{"compound": "Mo2BC (molybdenum boron carbide)", "space_group": "No. 63", "method": "optB88-vdW", "length of lattice vector a [Å]": 3.110, "lattice constant b [Å]": 17.554, "unit-cell edge length c [Å]": 3.073}
{"compound": "B2 ScAl", "space_group": "No. 221", "method": "DFT (r2SCAN)", "length of lattice vector a [Å]": 3.369, "observed": "a = 3.45 Å (CsCl type, 298 K)"}
{"compound": "auricupride (Cu3Au)", "method": "DFT-PBEsol", "length of lattice vector a [Å]": 3.713, "observed": "a = 3.749 Å (simple cubic, cP4)"}
{"compound": "zinc-blende BeS", "space_group": "F-43m", "method": "DFT-PBE", "length of lattice vector a [Å]": 4.881, "observed": "a = 4.85 Å (zincblende, 298 K)"}
{"compound": "Cr2N (chromium heminitride)", "space_group": "No. 162", "method": "rev-vdW-DF2", "length of lattice vector a [Å]": 4.755, "unit-cell edge length c [Å]": 4.378, "observed": "a = 4.759, c = 4.438 Å (hexagonal close-packed, N superlattice, Cr-rich end of homogeneity range)"}
{"compound": "RbClO3", "space_group": "R3m", "method": "revPBE+D3", "length of lattice vector a [Å]": 6.187, "unit-cell edge length c [Å]": 8.512, "observed": "a = 6.089, c = 8.174 Å"}
{"compound": "Cs2ZnGe3Se8", "space_group": "No. 19", "method": "B3LYP", "remark": "it relaxed far from the starting structure", "length of lattice vector a [Å]": 7.789, "lattice constant b [Å]": 14.465, "unit-cell edge length c [Å]": 18.246, "observed": "a = 7.576, b = 12.619, c = 17.654 Å (293 K, diffraction, on the paper's own axes)"}
{"compound": "Rb5Li6B11O22", "space_group": "C2", "method": "LAK", "length of lattice vector a [Å]": 11.632, "lattice constant b [Å]": 7.111, "unit-cell edge length c [Å]": 13.731, "unit cell parameter beta [deg]": 106.86}